tetragonal Zr3Si [#86], compare: mixture
functional: PBEsol against the same mixture relaxed again
PBEsol decomposition energy ΔE_decomp (compound minus competing-phase mixture): 20 meV per atom

monoclinic Sr3W2O9 [#15], Ni interstitial defect
functional: r²SCAN
Ni binding energy (one added atom): -2.91 eV
V(host + one Ni atom) − V(host): 14.9 Å^3
ΔM_tot of the cell on adding one Ni atom: 0.00 μ_B

monoclinic Sr4GeN4 [#15], neutral N monovacancy
functional: r²SCAN
remark: unsure
net moment change per monovacancy (ΔM_vac): 0.00 μ_B

(010)-oriented orthorhombic SrIBr surface [#62]
functional: r2SCAN+rVV10
γ_surf: 0.4 J/m2

B2 YIn [Pm-3m]
functional: r²SCAN
density ρ: 6.39 g/cm³
formation energy ΔEcp relative to the most competing phases: 17 meV per atom
cohesive energy (E_coh): 3.86 eV atom⁻¹
Fermi-level density of states: 0.46 per eV per atom

monoclinic Rb2Sn2Te3 [#15]
functional: r2SCAN+rVV10
formation enthalpy: -0.7 eV atom⁻¹

Zr(HPO3)2 [P-3m1]
functional: r2SCAN+D4
volume per atom: 13 Å3/atom
experimental value: volume = 12.89 Å³/atom (diffraction)

(001)-oriented C54 TiGe2 surface
functional: r²SCAN
r2SCAN molecular adsorption energy of H2O: -0.91 eV

(001)-oriented tetragonal Zr3TiZn4 surface [#123]
functional: r²SCAN
γ_surf: 2.0 J/m2

orthorhombic La3GaO6 [#36]
functional: HSE06
volume per atom: 16 Å3/atom

rhombohedral Sc3Ti5N8 [#166], neutral N monovacancy
functional: r²SCAN
net moment change per monovacancy (ΔM_vac): 0.00 μ_B

BaS2 [C2/c]
functional: an optimally tuned hybrid (PBE-based)
optimally tuned short-range exact-exchange fraction: 41.6 %
WF spread Ω for the orbital used to tune the hybrid: 4.53 Å²

orthorhombic AgCuS [#62]
functional: the study of doping limits (r2SCAN, against HSE06's band edges)
upper limit of the Fermi level under n-type doping, measured down from the CBM: 0.58 eV
p-type pinning energy relative to the VBM: -0.28 eV

orthorhombic MnIr2 [#65]
functional: r²SCAN
modulus of elasticity in shear: 161 GPa
Young's modulus of elasticity: 400 GPa

orthorhombic Li3BiSiO5 [#33]
functional: r²SCAN
volume per atom: 12 Å3/atom

orthorhombic Cs3TaO4 [#62]
functional: r²SCAN
optical dielectric constant calculated with r2SCAN: 2.84

K2Mo2O7 [P-1], (001) surface
functional: the study of adsorption in HSE06+D4 (starting from r2SCAN's structures)
HSE06-D4 adsorption energy of OH: 2.82 eV

tetragonal Ca5Ge2Bi [#140]
functional: r2SCAN+rVV10
formation enthalpy: -0.9 eV atom⁻¹

cubic BaRhAgH6 [#216]
functional: r²SCAN
formation enthalpy: -0.3 eV atom⁻¹

orthorhombic AgAsS [#62], N interstitial defect
functional: a hydrogen-like model (on r2SCAN's band mass)
remark: a hydrogen-like estimate
acceptor charge transition level referenced to the VBM: 0.03 eV
energy separation between the deepest defect level and the nearest band edge: 0.03 eV

RbNbSBr4 [P4/n], (121) surface
functional: r²SCAN
γ_surf: 0.1 J/m2

(112)-oriented orthorhombic TiCuGe surface [#62]
functional: r²SCAN
work function: 4.5 eV

Ba3Y2O6 [I4/mmm]
functional: HSE06
calculated lowest direct bandgap: 3.99 eV
calculated band gap including spin-orbit coupling: 3.99 eV

(112)-oriented monoclinic Ca3Au4In7 surface [#12]
functional: r²SCAN
remark: on (112), N next to Ca, H to Au
r2SCAN E_act for NH3_ads dissociation: 1.73 eV
dissociative adsorption barrier of gas-phase NH3 (r2SCAN): 0.77 eV
transition-state (TS) energy for NH3 splitting at the r2SCAN level: 0.771 eV

tetragonal Nb3Ge [#86]
functional: r²SCAN
formation enthalpy: -0.4 eV atom⁻¹

tetragonal Cd2OS [#122]
functional: HSE06
volume per atom: 20 Å3/atom

tetragonal Ga4SnAs2Te [#121]
functional: r2SCAN+rVV10
volume per atom: 26 Å3/atom

orthorhombic Ta6Cr3Co3C2 [#44]
functional: r²SCAN
density ρ: 12.91 g/cm³
formation energy ΔEcp relative to the most competing phases: 75 meV per atom
cohesive energy (E_coh): 6.54 eV atom⁻¹
Fermi-level density of states: 0.72 per eV per atom

trigonal Mg4CdTe5 [#156]
functional: GLLB-SC
calculated difference between the direct and fundamental band gaps (GLLB-SC): 0.00 eV

tetragonal Tl2Hg5Te8 [#119]
functional: r2SCAN+rVV10
formation enthalpy: -0.2 eV atom⁻¹

T′-La2CuO4
functional: r2SCAN+rVV10
density ρ: 6.77 g/cm³
formation energy ΔEcp relative to the most competing phases: -5 meV per atom
cohesive energy (E_coh): 6.35 eV atom⁻¹
experimental value: La2CuO4 (Cmce): density = 7.03 g/cm³ (single crystal, annealed in N2)

triclinic Bi6Ti3WO18 [#1]
functional: G0W0 with spin-orbit coupling
calculated bandgap energy: 3.8 eV